crystal; space group; system; method; remark; result; lab value
KTl₂Br₃; C2/m; Cl replacing Br (Cl_Br) (site 2 of 2), 1 in every 15 substituted; N12-SX; -; "calculated widest band gap in the vicinity of the Fermi level 3.810 eV; calculated energy gap between occupied and unoccupied states 3.810 eV"; -
beta-FeSi₂; -; W replacing Fe (W_Fe) (site 1 of 2), 6.25% W substitution; r2SCAN+rVV10+SOC; doubtful; calculated widest band gap in the vicinity of the Fermi level 0.417 eV; undoped FeSi2 (β, Cmce): band gap 0.87 eV (pseudo-direct, approximate)
Ba₂BiNbO₆; R3; neutral Ba self-interstitial (Baᵢ), supercell of 30 atoms; GW (G0W0 from r2SCAN); -; "calculated widest band gap in the vicinity of the Fermi level 2.329 eV; calculated energy gap between occupied and unoccupied states 0.670 eV"; Ba2BiNbO6 (double perovskite, R-3): band gap 2.8 eV (film, 300 K, UV-vis-NIR absorption)
CsKPdH₄; I-4m2; neutral missing Pd atom (v_Pd), supercell of 56 atoms; PBEsol0; -; "calculated widest band gap in the vicinity of the Fermi level 3.507 eV; calculated energy gap between occupied and unoccupied states 3.507 eV"; -
GeS2; Fdd2; -; DD-r2SCANH; -; "calculated widest band gap in the vicinity of the Fermi level 4.434 eV; calculated energy gap between occupied and unoccupied states 4.434 eV"; GeS2 (amorphous): optical gap 3.07 eV
CaO₂; C2/c; Y replacing Ca (Y_Ca), 12.5% Y substitution; DD-r2SCANH; doubtful; calculated widest band gap in the vicinity of the Fermi level 2.234 eV; -
ordered MgHf₀.₅Zr₀.₅N₂; P2/m; Ga replacing Mg (Ga_Mg) (site 1 of 2), 1 in every 8 substituted; AM05; -; "calculated widest band gap in the vicinity of the Fermi level 0.948 eV; calculated energy gap between occupied and unoccupied states 0.000 eV"; -
Hf₂ZrSiC₄; P3m1; -; HSE06+SOC; -; "calculated widest band gap in the vicinity of the Fermi level 1.764 eV; calculated energy gap between occupied and unoccupied states 1.764 eV"; -
Ra2ZrSnO6; Fm-3m; neutral Zr vacancy, 40-atom cell; HSE06; doubtful; calculated widest band gap in the vicinity of the Fermi level 4.593 eV; -
HfGeO4; C2/c; neutral Ge-on-Hf antisite, 24-atom cell; HSE06@PBE; -; "calculated widest band gap in the vicinity of the Fermi level 3.615 eV; calculated energy gap between occupied and unoccupied states 3.615 eV"; -
Mo4Se5Te3; Cm; S substituting for Se (site 1 of 5), 5% S; rVV10; -; "calculated widest band gap in the vicinity of the Fermi level 0.658 eV; calculated energy gap between occupied and unoccupied states 0.658 eV"; -
Cs₁₂Na₄Pb₁₅Sb; Cm; -; r²SCAN; -; "calculated widest band gap in the vicinity of the Fermi level 0.213 eV; calculated energy gap between occupied and unoccupied states 0.000 eV"; -
ZnO₂; Pa-3; Cd replacing Zn (Cd_Zn), 1 in every 16 substituted; r2SCAN+D4; -; "calculated widest band gap in the vicinity of the Fermi level 2.819 eV; calculated energy gap between occupied and unoccupied states 2.819 eV"; ZnO2 (Pa-3): band gap 4.6 eV (nanostructure, optical absorption)
CsNa₂TaS₄; I-42m; Cd replacing Na (Cd_Na), 1 in every 8 substituted; RS-DDH; -; "calculated widest band gap in the vicinity of the Fermi level 2.688 eV; calculated energy gap between occupied and unoccupied states 1.167 eV; total spin magnetic moment of the cell 1 μ_B; maximum site-projected spin moment 0.218 μ_B"; -
YInSe₃; P3m1; neutral missing Se atom (v_Se) (next to 1 In), supercell of 35 atoms; GW (G0W0 from r2SCAN); -; "calculated widest band gap in the vicinity of the Fermi level 2.088 eV; calculated energy gap between occupied and unoccupied states 2.088 eV"; -
ordered In₀.₅Al₀.₅P₀.₂₅As₀.₇₅; P-4m2; Se replacing P (Se_P), 1 in every 4 substituted; HSE06; -; "calculated widest band gap in the vicinity of the Fermi level 1.429 eV; calculated energy gap between occupied and unoccupied states 0.000 eV"; -
InGa₆P₂As₅; Cm; -; PBEsol; -; "calculated widest band gap in the vicinity of the Fermi level 0.581 eV; calculated energy gap between occupied and unoccupied states 0.581 eV"; -
Rb₂KAu₃Bi₂; R-3m; -; HSE06; -; "calculated widest band gap in the vicinity of the Fermi level 1.482 eV; calculated energy gap between occupied and unoccupied states 1.482 eV"; -
ordered In₀.₃₇₅Ga₀.₂₅Al₀.₃₇₅N; Cmm2; Zn replacing Ga (Zn_Ga) (site 2 of 2), 1 in every 4 substituted; HSE06; -; "calculated widest band gap in the vicinity of the Fermi level 1.389 eV; calculated energy gap between occupied and unoccupied states 0.000 eV; total spin magnetic moment of the cell 1 μ_B; maximum site-projected spin moment 0.198 μ_B"; -
lithium niobate-type ZnGeO₃; -; Se replacing Zn (Se_Zn), 1 in every 8 substituted; r²SCAN; -; "calculated widest band gap in the vicinity of the Fermi level 1.973 eV; calculated energy gap between occupied and unoccupied states 0.375 eV"; -
Cs₄HF₃; Pm-3m; O replacing F (O_F), 1 in every 12 substituted; HSE06; -; "calculated widest band gap in the vicinity of the Fermi level 2.579 eV; calculated energy gap between occupied and unoccupied states 1.288 eV; total spin magnetic moment of the cell 1 μ_B; maximum site-projected spin moment 0.957 μ_B"; -
Ga₂AlSb₃; P31m; -; HSE06; -; "calculated widest band gap in the vicinity of the Fermi level 0.773 eV; calculated energy gap between occupied and unoccupied states 0.773 eV"; -
Cd₅ZnTe₆; I222; Se replacing Te (Se_Te) (next to 3 Cd and 1 Zn), 1 in every 12 substituted; MN12-SX; -; "calculated widest band gap in the vicinity of the Fermi level 1.091 eV; calculated energy gap between occupied and unoccupied states 1.091 eV"; -
MgSiO3 post-perovskite; Cmcm; B substituting for Si, 1 in 12; HISS; -; "calculated widest band gap in the vicinity of the Fermi level 5.062 eV; calculated energy gap between occupied and unoccupied states 3.172 eV; total spin magnetic moment of the cell 1 μ_B; maximum site-projected spin moment 0.724 μ_B"; undoped MgSiO3 (enstatite, Pbca): band gap 8.8 eV (300 K, normal-incidence specular reflectance)